{"formula": "stishovite (SiO2)", "sg": "P42/mnm", "case": "+3% uniaxial strain along [100], other dimensions held", "experiment": "unstrained SiO2 (P42/mnm): highest zone-centre phonon 966.2 cm⁻¹ (Raman)", "xc": "DFT (PBEsol)", "remark": "without LO-TO splitting", "top optical phonon [cm-1]": 888}
{"formula": "InAl2Bi3", "sg": "I-4m2", "xc": "PET-MAD-S 1.6+D3(BJ) (machine-learned potential)", "remark": "without LO-TO splitting", "top optical phonon [cm-1]": 310}
{"formula": "rorisite (CaFCl)", "sg": "P4/nmm", "xc": "DFT (PBEsol)", "remark": "without LO-TO splitting", "top optical phonon [cm-1]": 339}
{"formula": "NaYAsBr", "sg": "P4/mmm", "case": "under biaxial strain of -1% in the (001) plane", "xc": "CHGNet 0.3.0 (machine-learned potential)", "remark": "without LO-TO splitting", "top optical phonon [cm-1]": 154}
{"formula": "Al4As3Sb", "sg": "R3m", "case": "+2% biaxial strain in the (0001) plane", "xc": "DFT (PBE)", "remark": "without LO-TO splitting", "top optical phonon [cm-1]": 358}
{"formula": "titanium monosilicide (TiSi)", "sg": "Cmmm", "case": "under biaxial strain of +0.5% in the (010) plane", "xc": "optB86b-vdW", "remark": "without LO-TO splitting", "top optical phonon [cm-1]": 354}
{"formula": "cubic Laves phase Au2Pb", "case": "under biaxial strain of +1.6% in the (001) plane", "xc": "PET-OMAD-S (machine-learned potential)", "remark": "without LO-TO splitting", "top optical phonon [cm-1]": 175}
{"formula": "1T-palladium ditelluride", "case": "pressure: 2 GPa", "xc": "DFT (PBEsol)", "remark": "without LO-TO splitting", "top optical phonon [cm-1]": 183}